Simulation summary

compound & space group & system & theory & remark & result & experiment \\
\hline
monoclinic CoCrP2 & No. 11 & - & GGA-PBEsol & - & DOS near EF (about ±0.4 eV) 0.635 states/eV per atom; Voigt–Reuss–Hill shear modulus 130.8 GPa; polycrystalline Young's modulus (Hill) 327.2 GPa; Hill-averaged Poisson ratio 0.251 & - \\
orthorhombic Ga2O4Sr & No. 40 & neutral native oxygen interstitial, pure-element reservoirs, 42-atom supercell & MACE-MPA-0 (machine-learned potential) & - & defect formation energy 1.14 eV & - \\
hexagonal AsBiHf4P2(11-20) slab & No. 187 & film thickness 7.5 Å & HISS & - & work function φ 4.11 eV & - \\
hexagonal GeMn3 & - & nickel dopant on a germanium site, 1 out of 6 & GGA-PBEsol & - & DOS near EF (about ±0.4 eV) 1.250 states/eV per atom; spin polarisation of the electronic states near the Fermi level 36.27 %; net spin magnetic moment per cell 18.56 Bohr magnetons; maximum local spin moment 1.566 Bohr magnetons & - \\
K3NaP2O6F2 & P-3m1 & neutral Na-on-K antisite (6-fold site), 42-atom cell, from the pure elements & HSE06 & doubtful: it includes the strain energy of another functional's geometry & defect formation energy 0.42 eV & - \\
orthorhombic IO3Rb & No. 31 & phosphorus dopant on an oxygen site (2-fold site), 1 out of 24 & GGA-PBEsol & - & calculated largest spacing between adjacent energy levels near the Fermi level 1.401 eV; calculated gap between the highest occupied and lowest unoccupied levels 0.249 eV & undoped IO3Rb (R3m): optical gap = 4.0 eV (at an unstated temperature) \\
orthorhombic Al6CuNi4Rh & No. 38 & neutral hydrogen interstitial, pure-element reservoirs, 24-atom supercell & HSE06 & doubtful: it includes the strain energy of another functional's geometry & defect formation energy 0.81 eV & - \\
orthorhombic AlAsInSb(110) slab & No. 31 & film thickness 15.0 Å & HSE06 & - & E_vac − E_CBM 3.77 eV & - \\
HfWNbC3 & P3m1 & N substituting for C (next to 3 Hf and 3 W), 3.7% N & GGA-PBEsol & - & DOS near EF (about ±0.4 eV) 0.344 states/eV per atom & - \\
tetragonal Ag2K10O4PdPt & No. 139 & - & HSE06 & doubtful: it includes the strain energy of another functional's geometry & energy of mixing ΔE_mix (reference states: K5PtAgO2 and K5PdAgO2, both in space group P4/mmm) 0.180 meV per atom & - \\
rhombohedral AlNb2Ru4Ti & No. 166 & - & vdW-DF & - & DOS near EF (about ±0.4 eV) 0.625 states/eV per atom & - \\
InTe & R-3m & sheet, 3 layers & LDA & - & harmonic mean of the directional hole effective masses 1.461 m₀ & - \\
Fe2CoRu5Ga8 & I4/mmm & - & GGA-PBEsol & - & net spin moment 0.17 μB per atom & - \\
Hg4SSeTe2 & I-42m & neutral Te vacancy, 32-atom cell & GGA-PBEsol & - & calculated gap between the highest occupied and lowest unoccupied levels 0.000 eV & - \\
rhombohedral MoSSe & No. 160 & isolated sheet, 2 layers thick & HISS & doubtful & E_vac − E_CBM 3.63 eV & - \\
hexagonal Al5Mo & No. 182 & - & vdW-DF3-opt2 & - & DOS near EF (about ±0.4 eV) 0.201 states/eV per atom & - \\
hexagonal CHf2Zn & No. 194 & - & GGA-PBEsol & - & lowest Γ-point phonon frequency excluding acoustic modes (imaginary reported as negative) 32.58 cm⁻¹ & - \\
tetragonal Cl2LiRb(100) slab & No. 129 & film thickness 11.8 Å & r2SCAN+rVV10 & - & VBM depth below vacuum 6.72 eV & - \\
trigonal Mo3S3Se2Te & No. 156 & neutral molybdenum vacancy defect (next to 6 S), calculated in a cell of 36 atoms & BEEF-vdW & doubtful: the moment doesn't fit the electron count, so bands are partly filled on this k-mesh & calculated gap between the highest occupied and lowest unoccupied levels 0.000 eV & - \\
trigonal As2Ga3In3N4 & No. 156 & silicon dopant on a gallium site (site 2 of 3), 1 out of 9 & HSE06 & - & DOS near EF (about ±0.4 eV) 0.105 states/eV per atom & - \\
cubic HHfN(110) slab & No. 216 & film thickness 8.7 Å & TASK & - & E_vac − E_CBM 1.71 eV & - \\
hexagonal BaCdOPo(11-20) slab & No. 186 & film thickness 6.7 Å & r²SCAN & - & surface formation energy 0.37 J m⁻² & - \\
rhombohedral AlAu4Mg2Sc & No. 166 & neutral aluminum vacancy defect, pure-element reservoirs, 32-atom supercell & HSE06 & doubtful: it includes the strain energy of another functional's geometry & defect formation energy 1.43 eV & - \\
trigonal Cd3S4Te2Zn3 & No. 156 & neutral tellurium vacancy defect (site 2 of 2), calculated in a cell of 36 atoms & HSE06 & - & average displacement of first-nearest-neighbor atoms away from the defect site -0.400 Å; greatest distance moved by any host atom 0.840 Å & - \\
GeAs2Te4 & R-3m & Ru substituting for Ge, 1 in 4 & PBEsol+DMFT & - & largest lasting magnetic moment of any d shell in the paramagnetic regime 0.018 Bohr magnetons; max. instantaneous d moment 1.246 Bohr magnetons & - \\
tetragonal FeLaSi3(100) slab & No. 107 & film thickness 8.3 Å & PET-OMat-S (machine-learned potential) & - & surface formation energy 1.21 J m⁻² & - \\
NiCu5 & P-3m1 & (11-20) surface, 3.8 Å film & HSE06 & - & calculated Eg 0.00 eV & - \\
hexagonal GeInN2Zr4(11-20) slab & No. 187 & film thickness 8.1 Å & WC & - & DOS near EF (about ±0.2 eV) 0.554 states/eV per atom & - \\
tetragonal In8IrLa2 & No. 123 & neutral native indium interstitial, pure-element reservoirs, 33-atom supercell & r²SCAN & doubtful & defect formation energy 0.85 eV & - \\
orthorhombic HfPd2Pt(001) slab & No. 63 & film thickness 9.2 Å & GGA-PBEsol & - & surface formation energy 1.86 J m⁻² & - \\
orthorhombic GaPtSc & No. 62 & - & MVS & - & DOS near EF (about ±0.4 eV) 0.450 states/eV per atom & - \\
AsSeCl & C2/m & sheet, 3 layers & PBEsol+D3 & - & harmonic mean of the directional hole effective masses 0.573 m₀ & - \\